First-principles data

compound; symmetry; case; lab value; theory; remark; calculated band gap [eV]
CuAl2; Fm-3m; on the lattice of AuAl2; unstrained CuAl2 (CuAl2 type, I4/mcm): band gap = 0 eV (a metal, no gap); DFT (PBEsol); -; 0.00
BaCl2; Fm-3m; on the lattice of SrCl2; -; GW (G₀W₀@PBE); -; 7.86
B3 AlP; -; -2% biaxial strain in the (001) plane; unstrained AlP (F-43m): band gap = 2.5 eV; DFT (r2SCAN); -; 1.74
GaAs; -; at 1 GPa; GaAs (zincblende, F-43m) at ambient pressure: band gap = 1.4 eV; GW (G₀W₀@PBE); -; 1.34
WMoC; R3m; -; -; PW91; -; 0.00
WGe2Ru; Fm-3m; -; -; DFT (PBE); -; 0.00
TlBiTe2; C2/m; -; -; DFT (PBEsol); -; 0.18
wurtzite CdO; -; -; CdO (Fm-3m): optical gap = 2.5 eV (direct); WC; -; 0.00
sphalerite (ZnS); -; +1.6% biaxial strain in the (001) plane, other dimensions held; unstrained ZnS (F-43m): band gap = 3.7 eV (295 K, optical transmission); PBE0@PBE; -; 3.97
rhombohedral LaAlO3; R-3c; at 12 GPa; LaAlO3 (perovskite, R-3c) at ambient pressure: band gap = 5.6 eV; DFT (PBEsol); -; 3.84
GaP; -; at 1 GPa; GaP (F-43m) at ambient pressure: band gap = 2.35 eV (an indirect gap, at 1.3 K); HSE06@PBE; -; 2.23
InI; Cmcm; -; -; GW (G₀W₀@PBEsol); -; 1.48
Ca4SO3; Pm-3m; -; -; HSE06+D3(BJ); -; 4.28
BeZnSeTe; P3m1; -1% biaxial strain in the (0001) plane; -; HSE06+D3(BJ); -; 2.46
HfZr3N4; P4/mmm; -; -; HSEsol; -; 0.00
Be5Pd; F-43m; -; -; DFT-LDA; -; 0.00
Ge2Si; I41/amd; +3% biaxial strain in the (001) plane; -; HSE06@PBE; doubtful: a single step from semilocal orbitals may not be sound here; 0.19
cassiterite (SnO2); -; at 6 GPa; SnO2 (P42/mnm): band gap = 3.6 eV (n-type); PBE0@PBE; -; 3.78
villiaumite (NaF); -; -; band gap = 11.5 eV (approximate); PBE0@PBE; -; 9.29
Ga2AlAs3; P3m1; -; -; DFT (PBEsol); -; 0.72
YScAlN3; P3m1; -; -; HSEsol; -; 1.25
ZnTe; -; -; band gap = 2.28 eV (298 K); r2SCAN+D4; -; 1.91
zinc-blende AlAs; F-43m; -; band gap = 2.2 eV (zinc blende, 300 K); GW (G₀W₀@PBEsol); -; 1.98
Ba2BiTaO6; R-3; -; Ba2BiTaO6 (R-3): band gap = 3.2 eV (film, 40 nm, optical absorption); HSE06@PBE; -; 3.66